Within r²SCAN+rVV10, full-Heusler Co₂TiSi is found to have a local spin moment on Co of 1.17 Bohr magnetons and a local spin moment on Ti of 0.12 Bohr magnetons.
brownmillerite-type Sr₂Co₂O₅ in Ima2 was studied in revPBE, where its local spin moment on Co equals 2.45 Bohr magnetons and its local spin moment on O equals 0.33 Bohr magnetons. When Sr2Co2O5 (Ima2) is measured, the ordered moment is 3.12 μB (for Co, give or take 0.13, the larger of two, on the octahedral site, at 10 K, by neutron diffraction, on a powder).
Within B3LYP, spherocobaltite (cobalt carbonate) is found to have a local spin moment on Co of 2.64 Bohr magnetons.
Within r2SCAN, B2 CoAl in Pm-3m is found to have a local spin moment on Co of 0.59 Bohr magnetons.
Within RPBE, CoTa₂O₆ (cobalt tantalate) in P4₂/mnm is found to have a local spin moment on Co of 2.52 Bohr magnetons.
Co₂FeGa in Fm3̄m was studied in PBEsol, where its local spin moment on Co equals 1.20 Bohr magnetons and its local spin moment on Fe equals 2.73 Bohr magnetons.
cubic cobalt diselenide in Pa3̄ was studied in r²SCAN+D4, where its local spin moment on Co equals 1.09 Bohr magnetons.
CoPt3 in Pm-3m was studied in revPBE, where its local spin moment on Co equals 2.16 Bohr magnetons and its local spin moment on Pt equals 0.12 Bohr magnetons. In experiments on CoPt3 (Pm-3m), the ordered moment is 1.64 μB (Cu3Au type, for Co, atomically ordered) and the ordered moment is 0.26 μB (for Pt, polarized neutron diffraction).